DFT results

compound & space group & case & theory & remark & result & lab value \\
\hline
CdIn$_{10}$GeTe$_{13}$Se$_5$ & P1 & - & r2SCAN+rVV10 & - & net moment 0.00 μB per atom & - \\
HgAl2Te4 & I-4 & - & r2SCAN+rVV10 & - & volume 32.1 Å³ per atom & - \\
NiIn3 & Cm & (201) surface, no spin & RPBE & - & surface energy 0.55 J/m² & - \\
Li$_3$Cu(C$_6$H$_4$O$_3$N)$_4$·4H$_2$O & P1 & - & DD-r2SCANH with spin-orbit coupling & - & excess of the least direct gap over the band gap by DD-r2SCANH 0.00 eV & - \\
PtGeSe$_4$ & P2/m & - & r2SCAN+D4 & - & net moment 0.00 μB per atom & - \\
KCuTe & P2$_1$3 & - & PBEsol, with faces that a learned potential relaxed and DFT didn't & - & formation energy of a 5 nm particle, from slabs that a learned potential relaxed and DFT didn't -0.413 eV per atom & - \\
Pd2AlBi & P4/nmm & - & DFT-r2SCAN & - & net moment 0.00 μB per atom & - \\
NaNdS$_2$ & R$\bar{3}$m & - & DFT-r2SCAN & - & density 3.93 g/cm³; energy above competing phases -88 meV/atom & - \\
Lu$_4$BiSb$_3$ & Pm$\bar{3}$m & - & DFT-r2SCAN & - & bulk modulus 65 GPa & - \\
Ac2Ti3O9 & P-3m1 & - & DFT-HSE06 & - & theoretical least direct gap 3.46 eV & - \\
Y$_3$Au$_3$Sb$_4$ & I$\bar{4}$3d & - & the study of doping limits (r2SCAN, against HSE06's band edges) & - & p-type doping limit above the valence-band top -0.26 eV; n-type doping limit below the conduction-band bottom -0.16 eV & - \\
DyO(NO3) & Aem2 & (100) surface & band alignment in G0W0 (on r2SCAN's bands) & 4f levels left out & ionisation energy by G0W0 9.65 eV; electron affinity by G0W0 at the most stable face 3.72 eV & - \\
CuMnO2 & C2/m & - & r2SCAN+U & - & largest atomic moment 3.38 μB; magnetisation 0.00 T; lead of parallel spins over the best other order -26 meV per magnetic atom & ordered moment = 3.03 μB (for Mn, 4 K, neutron powder diffraction) \\
Fe2NiAl3 & Pmmm & - & DFT-r2SCAN & - & shear modulus 78 GPa; Young's modulus 195 GPa & - \\
calcium ferrite-type MgAl2O4 & Pnma & - & DFT-r2SCAN & without LO-TO splitting & top optical phonon 862 cm⁻¹ & MgAl2O4 (cubic spinel, Fd-3m): highest zone-centre phonon = 768 cm⁻¹ (single crystal, confocal Raman) \\
Ru8GeSi7 & Pm-3m & - & DFT-PBEsol & - & net moment 0.00 μB per atom & - \\
Sc$_2$HfO$_5$ & C2/c & - & DFT-r2SCAN & - & density 5.86 g/cm³; energy above competing phases 50 meV/atom; cohesive energy 7.36 eV/atom & - \\
Al$_3$WMo$_4$O$_{20}$ & P$\bar{1}$ & - & r2SCAN+U & the magnetic order is undecided & largest atomic moment 0.73 μB; magnetisation 0.00 T; lead of parallel spins over the best other order -1 meV per magnetic atom & - \\
Ge$_3$Te$_5$ & P$\bar{3}$m1 & (10$\bar{1}$1) surface plane & DFT-r2SCAN & - & surface energy 0.03 J/m² & - \\
Sc2ZrGe5Se & Pmmn & (001) surface & DFT-r2SCAN & - & surface energy 0.41 J/m² & - \\
chalcopyrite MgSnAs$_2$ & - & - & r2SCAN+rVV10 & - & energy of formation -0.40 eV per atom & - \\
ordered Sc$_2$Te$_{0.5}$Se$_{2.5}$ & Fdd2 & - & r2SCAN+rVV10 & - & bulk modulus 53 GPa & - \\
Zr6Sn2C & P21/c & interstitial He & DFT-r2SCAN & - & binding energy of one added He atom -1.67 eV; volume that one added He atom takes up 4.4 Å³; change of the cell's net moment with one He atom added 0.00 μB & - \\
BaAlTaO$_5$ & Cmce & - & DFT-r2SCAN & - & bulk modulus 105 GPa & - \\